Computed values

MACE-MPA-0 (machine-learned potential) gives NiCO3 in R-3c a volume of 9.2 A^3/atom. In experiments on it, the volume is 9.05 Å³/atom (diffraction).
SevenNet-l3i5+D3(BJ) (machine-learned potential) predicts that ordered LiTa0.5Nb0.5O3 in R3 (+2% biaxial strain in the (0001) plane) has a volume of 11.0 A^3/atom.
DFT (LDA) predicts that ordered Li3Cd0.5Zn0.5 in R-3m has a volume of 15.9 A^3/atom.
MACE-MPA-0 (machine-learned potential) predicts that KSrNbSbO6 in F-43m has a volume of 14.1 A^3/atom.
DFT-PBEsol predicts that hexagonal Mg2Ni (+2.4% biaxial strain in the (10-10) plane) has a volume of 17.1 A^3/atom. As measured, unstrained Mg2Ni (P6222) has a volume of 17.25 Å³/atom (diffraction).
PET-OMat-S+D3(BJ) (machine-learned potential) predicts that the calcium hydride CaH2 in Fm-3m (at 1.5 GPa) has a volume of 12.5 A^3/atom. In experiments on CaH2 (Pnma) at ambient pressure, the volume is 12.23 Å³/atom (293 K, diffraction).
MACE-MPA-0 (machine-learned potential) gives ordered In0.5Ga0.5P0.5As0.5 in R3m (-0.75% uniaxial strain along [11-20]) a volume of 25.1 A^3/atom.
PET-OMat-S (machine-learned potential) gives the potassium bromide K2Br3 in R-3c a volume of 40.1 A^3/atom.
DFT-PBEsol gives ordered In1.5Al0.5PBi in R3m a volume of 29.7 A^3/atom.
DFT-PBE gives PbCdSTe in P4/mmm (at 1 GPa) a volume of 28.0 A^3/atom.
DFT-PBEsol gives Mn6PtAl2 intermetallic in P-62m (at 15 GPa) (remark: doubtful) a volume of 11.1 A^3/atom.
DFT-PBEsol predicts that Li2NaBi intermetallic in Fm-3m has a volume of 21.0 A^3/atom.
DFT-PBE gives the niobium nitride Nb5N6 in P6_3/mcm a volume of 11.2 A^3/atom. Experiment gives it a volume of 11.02 Å³/atom (diffraction).
GFN1-xTB (tight binding) gives Pt a volume of 17.3 A^3/atom. As measured, it has a volume of 15.09 Å³/atom (diffraction).
PET-OMat-S (machine-learned potential) gives the zirconium niobium silicide ZrNbSi2 in Pmc2_1 a volume of 16.6 A^3/atom.
DFT-PBE predicts that MgCr6Al2GaAs3 in P-6m2 has a volume of 14.1 A^3/atom.